Computed values

Within PBEsol+SOC, ordered W$_{0.5}$Mo$_{0.5}$S$_{2}$ (#187) ((0001)-plane biaxial strain: +2.4%, cell clamped out of plane) is found to have a harmonic average of the effective mass of holes over crystal directions of 0.612 mₑ. Within PBEsol, La3Al (Pm-3m) is found to have a mass per unit volume of 6.290 g/cm3, an avg. NN distance r$_{NN}$ of 3.460 Å, an a of 4.893 Å and a mean bond length between the La site and its 12 nearest neighbours of 3.460 Å. When it is measured, the density is 5.576 g/cm³ (cubic, X-ray density) and a = 5.053 Å (single crystal, 100 K, single-crystal X-ray diffraction). Within PBEsol, SrSO$_{3}$ (#11) is found to have a wavenumber of the lowest-lying optical phonon at the Brillouin zone centre (negative if imaginary) of 95.81 1/cm. hexagonal CuSe was studied in PBE, where its atomic volume equals 21 Å³/atom. In experiments on CuSe (P63/mmc), the volume is 19.31 Å³/atom (diffraction).